Simulation summary

According to HSE06@PBE, the (11-20) surface of GeSi3 (R3m) (5.8 Å film, hydrogen-capped) has a calculated smallest direct gap of 2.141 eV.

At the DFT (PBEsol) level, the (110) surface of Ge7Si (C2/m) (13.0 Å film, hydrogen-capped) shows a calculated smallest direct gap of 0.489 eV.

According to DFT (PBEsol), the ordered In0.8Al0.2P0.8As0.2 (11-20) surface (R3m) (8.3-Å-thick slab) has a calculated smallest direct gap of 1.384 eV.

At the hybrid DFT (HSE06) level, AlBAs2 (R3m) shows a calculated smallest direct gap of 1.211 eV.

According to revPBE, the zinc-blende Si0.5Ge0.5 (110) surface (F-43m) (7.9 Å film with H-terminated surfaces) has a calculated smallest direct gap of 1.305 eV.

At the hybrid DFT (HSE06) level, the rutile TiO2 (101) surface (P42/mnm) (12.5-Å-thick slab) shows a calculated smallest direct gap of 3.398 eV. Experiment gives bulk TiO2 (rutile, P42/mnm) a smallest direct gap of 3.2 eV.

According to HSE03, a sheet of BN (P-6m2) (2 layers) has a calculated smallest direct gap of 5.669 eV. Measurements on BN (hexagonal (layered), P63/mmc) find a smallest direct gap of 6.42 eV (film, 300 K, photocurrent excitation spectroscopy).

According to DFT (r2SCAN), the ZnCdMgO3 (11-20) surface (P3m1) (4.7-Å-thick slab) has a calculated smallest direct gap of 1.556 eV.

At the PBE+D3(BJ) level, an ultrathin sheet of Bi3SbTe6 (Cm) (2L) shows a calculated smallest direct gap of 0.531 eV.

According to DFT (PBE), the (010) surface of Cu3AlIn2O6 (C2/m) (9.5 Å film) has a calculated smallest direct gap of 0.429 eV.

At the HSE06@PBE level, an ultrathin sheet of ordered Hf0.75Zr0.25S0.25Se1.75 (Cm) (2L) shows a calculated smallest direct gap of 1.201 eV.

According to hybrid DFT (HSE06), the ordered Cd0.5Zn0.5O (11-20) surface (R3m) (6.9-Å-thick slab) has a calculated smallest direct gap of 2.196 eV.

At the DFT (PBE) level, an ultrathin sheet of ordered W0.5Mo0.5O3 (Pmn21) (1 layer thick) shows a calculated smallest direct gap of 2.159 eV.

At the hybrid DFT (HSE06) level, the rock-salt SnSe (001) surface (17.8-Å-thick slab) shows a calculated smallest direct gap of 0.444 eV. Experiment gives bulk SnSe (Pnma) a smallest direct gap of 1.3 eV (bulk).

At the HSEsol level, the (11-20) surface of GaAlAsSb (P3m1) (8.5 Å film) shows a calculated smallest direct gap of 1.733 eV.

According to HSE06@PBE, the (0001) surface of CaMg2Sb2 (P-3m1) (14.9 Å film) has a calculated smallest direct gap of 2.348 eV.

According to HSE06@PBE, the ordered Mg0.5Zn0.5O (010) surface (Pmmn) (6.4-Å-thick slab) has a calculated smallest direct gap of 4.012 eV. As measured, Mg0.5Zn0.5O (alloy, P63mc) has a band gap of 4.5 eV (film).

At the DFT (LDA) level, the α-cristobalite SiO2 (001) surface (P41212) (6.8-Å-thick slab) shows a calculated smallest direct gap of 3.667 eV. Experimentally, bulk SiO2 (P42/mnm) has an optical gap of 8.75 eV (single crystal, 290 K, optical absorption threshold).

At the HSEsol level, the HgCd2SeTe2 (11-20) surface (P3m1) (9.0-Å-thick slab) shows a calculated smallest direct gap of 1.798 eV.

At the HSE06@PBE level, the ordered In0.75Ga0.25P (010) surface (Cm) (8.1-Å-thick slab) shows a calculated smallest direct gap of 2.248 eV. In experiments on In0.75Ga0.25P (P63mc), the band gap is 1.6 eV (nanostructure, 10 K, photoluminescence assigned to band-to-band emission).

According to hybrid DFT (HSE06), the 3C-SiC (110) surface (12.4 Å film with H-terminated surfaces) has a calculated smallest direct gap of 2.761 eV. Experimentally, bulk SiC (cubic, F-43m) has a smallest direct gap of 6.0 eV (300 K).

At the HSE06@PBE level, the ordered Mg0.5Cd0.25Zn0.25O (11-20) surface (P3m1) (6.7-Å-thick slab) shows a calculated smallest direct gap of 3.008 eV.

At the DFT (LDA) level, the PbCl2-type SrF2 (010) surface (5.7-Å-thick slab) shows a calculated smallest direct gap of 6.136 eV.

At the PBE0@PBE level, the ordered Cd0.8Hg0.2Te (100) surface (I-4) (20.5-Å-thick slab) shows a calculated smallest direct gap of 1.975 eV. Experimentally, bulk Cd0.8Hg0.2Te (alloy, F-43m) has a band gap of 1.05 eV (300 K, optical transmission).

At the HSE06@PBE level, an ultrathin sheet of α-GeS (4L) shows a calculated smallest direct gap of 1.943 eV. When bulk GeS (Pnma) is measured, the smallest direct gap is 1.6 eV (single crystal, room-temperature absorption).

According to hybrid DFT (HSE06), the YSc4N5 (100) surface (C2/m) (18.8-Å-thick slab) has a calculated smallest direct gap of 1.194 eV.

According to HSE06@PBE, a (100) slab of argutite (GeO2) (13.3-Å-thick slab) has a calculated smallest direct gap of 3.749 eV. In experiments on bulk GeO2 (rutile, P42/mnm), the band gap is 4.6 eV (single crystal, spectroscopic ellipsometry).

According to r2SCAN+rVV10, GeSb2S2Te2 (R3m) has a calculated smallest direct gap of 1.010 eV.

At the DFT (r2SCAN) level, a (110) slab of tiemannite (HgSe) (17.4-Å-thick slab) shows a calculated smallest direct gap of 0.315 eV. Measurements on bulk HgSe (F-43m) find a band gap of 0.0 eV (zero-gap material).

According to PBE+D3(BJ), the SnZnN2 (100) surface (Pca21) (5.9-Å-thick slab) has a calculated smallest direct gap of 0.690 eV.

According to hybrid DFT (HSE06), the h-MgO (0001) surface (P63/mmc) (6.3-Å-thick slab) has a calculated smallest direct gap of 4.958 eV. As measured, bulk MgO (Fm-3m) has a band gap of 7.77 eV (reflectance).

At the HSE06@PBE level, a (010)-oriented film of AlGa2NP2 (thickness ≈ 7 Å, indices referred to the ordered cell) shows a calculated smallest direct gap of 2.599 eV.